Simulation summary

When In2AsSb (space group P3m1, trigonal) (+1.5% [0001] uniaxial strain) is calculated with PET-OMat-S (machine-learned potential), the cell volume per atom is 33.4 Å³/atom. We ran PW91 on B2 CoAl (space group Pm-3m, cubic) and found that its cell volume per atom is 11.6 Å³/atom. When SnCd2Se2Te (space group P-3m1, trigonal) is calculated with SevenNet-l3i5 (machine-learned potential), the cell volume per atom is 26.8 Å³/atom. We ran SevenNet-0 (machine-learned potential) on CuAsF4 (space group Cmmm, orthorhombic) (pressure: 12 GPa) and found that its cell volume per atom is 12.4 Å³/atom. When cristobalite-type GeO2 (space group P41212, tetragonal) is calculated with DFT (LDA), the cell volume per atom is 13.8 Å³/atom. Experiment gives GeO2 (P42/mnm) a volume of 9.21 Å³/atom (diffraction). When Ni4Ag5Sn3 (space group P3m1, trigonal) (pressure: 6 GPa) is calculated with PET-OMat-S (machine-learned potential), the cell volume per atom is 15.6 Å³/atom. When hcp Nb (space group P63/mmc, hexagonal) is calculated with PET-OMat-S (machine-learned potential), the cell volume per atom is 18.9 Å³/atom. As measured, Nb (Im-3m) has a volume of 17.98 Å³/atom (diffraction). When Ba3CdF8 (space group Pm, monoclinic) (+1.2% [100] uniaxial strain) is calculated with DFT-PBEsol, the cell volume per atom is 16.6 Å³/atom.